crystal & space group & case & method & remark & calculated E$_g$ [eV] & lab value \\
\hline
Mo1 S2 Se2 W1 & P3m1 & - & GW (G0W0@LDA) & doubtful & 1.05 & Mo1 S2 Se2 W1 (alloy, P63/mmc): optical gap 1.74 eV (nanostructure, UV-Vis absorbance) \\
Fe3Rh3SiGe2 & P-6 & - & rev-vdW-DF2 & - & 0.00 & - \\
InAl4Sb5 & R3m & (11-20) surface, 6.7 Å film & PBE & doubtful: the gap is so narrow that the bands may be crossed or inverted & 0.12 & - \\
CaCl2-type calcium dibromide & - & - & HSE06@PBE & - & 5.97 & - \\
VCoSi & - & (110) film, about 12 Å thick (on the ordered crystal's own axes), with Ti for the outermost Si & PBE & - & 0.00 & - \\
AlB3N4 & - & sheet & HSEsol & - & 5.19 & - \\
Ga1 In1 S1 Se1 & R3m & 2D form, 2 layers & HSE06@PBE & - & 1.97 & - \\
B2 N1 P1 & Cm & - & LDA & - & 1.05 & - \\
O3 Ti1 Y1 & R3c & - & optB88-vdW & - & 0.00 & O3 Ti1 Y1 (Pnma): band gap 0.6 eV (single crystal, 4 K, absorption onset) \\
Al2 As3 In1 & P3m1 & (11$\bar{2}$0) surface, 6.2 Å film & HSE06@PBE & - & 0.95 & - \\
niobium diboride & Cmmm & - & revPBE & - & 0.00 & NbB2 (phase not stated): band gap 0 eV (metallic, no gap) \\
S1 Te1 W1 & P$\bar{3}$m1 & 2D form, 3 layers & r²SCAN & - & 0.41 & - \\
Cd3 Pb9 S2 Se4 Te6 & C2/m & - & HSE06@PBE & - & 0.88 & - \\
InGa2P2Sb & I-4m2 & (100) surface, 6.2 Å film & PBEsol & - & 0.00 & - \\
ilmenite-type lithium metatantalate & - & (11$\bar{2}$0) surface, 10.5 Å film & HSE06@PBE & - & 5.89 & bulk LiTaO3 (R3c): band gap 4.7 eV \\
cubic caesium lead chloride & - & - & r²SCAN & - & 2.47 & - \\